{"compound": "ZnTmCsTe3", "space_group": "Cmcm", "method": "r²SCANh", "formation enthalpy [eV atom⁻¹]": -1.35}
{"compound": "KB6", "space_group": "Pm-3m", "method": "r²SCAN0", "formation enthalpy [eV atom⁻¹]": -0.02}
{"compound": "YAG (Y3Al5O12)", "space_group": "Ia-3d", "method": "optB86b-vdW", "formation enthalpy [eV atom⁻¹]": -3.49, "observed": "formation enthalpy = -7177 kJ/mol (298 K, calorimetry)"}
{"compound": "2-MnP4", "space_group": "P-1", "method": "vdW-DF2", "formation enthalpy [eV atom⁻¹]": -0.22}
{"compound": "TiCu3LiS4", "space_group": "P-43m", "method": "HSE06", "formation enthalpy [eV atom⁻¹]": -0.98}
{"compound": "Au3Tm", "space_group": "Pmmn", "method": "BEEF-vdW", "formation enthalpy [eV atom⁻¹]": -0.71}
{"compound": "In2La2BaSe7", "space_group": "Pbam", "method": "HSE06+D3", "formation enthalpy [eV atom⁻¹]": -1.72}
{"compound": "VYbO4", "space_group": "I41/amd", "method": "vdW-DF2", "formation enthalpy [eV atom⁻¹]": -3.06}
{"compound": "Cr7C3", "space_group": "Pnma", "method": "LDA", "formation enthalpy [eV atom⁻¹]": -0.20, "observed": "formation enthalpy = -149.2 kJ/mol (298 K, adiabatic oxygen combustion calorimetry)"}
{"compound": "corundum-type Ta2Mg4O9", "method": "PBE", "formation enthalpy [eV atom⁻¹]": -2.82}
{"compound": "CaMg2", "space_group": "P63/mmc", "method": "r²SCAN+D3", "formation enthalpy [eV atom⁻¹]": -0.13, "observed": "formation enthalpy = -39.4 kJ/mol (by acid solution calorimetry)"}
{"compound": "rock-salt LaSe", "space_group": "Fm-3m", "method": "r²SCAN0", "formation enthalpy [eV atom⁻¹]": -2.37, "observed": "formation enthalpy = -398.5 kJ/mol (298.15 K, derived from measured atomisation enthalpy, Knudsen effusion mass spectrometry)"}
{"compound": "VCl3", "space_group": "R-3", "method": "vdW-DF2", "formation enthalpy [eV atom⁻¹]": -1.54, "observed": "formation enthalpy = -580.7 kJ/mol (298 K)"}
{"compound": "Gd-211 (CuGd2BaO5)", "method": "RPBE", "formation enthalpy [eV atom⁻¹]": -2.46}
{"compound": "2H-WSe2", "method": "PBE0", "formation enthalpy [eV atom⁻¹]": -0.64, "observed": "formation enthalpy = -185.3 kJ/mol, or -0.6402 eV/atom (298 K)"}
{"compound": "BiTlS2", "space_group": "R-3m", "method": "r²SCANh", "formation enthalpy [eV atom⁻¹]": -0.48}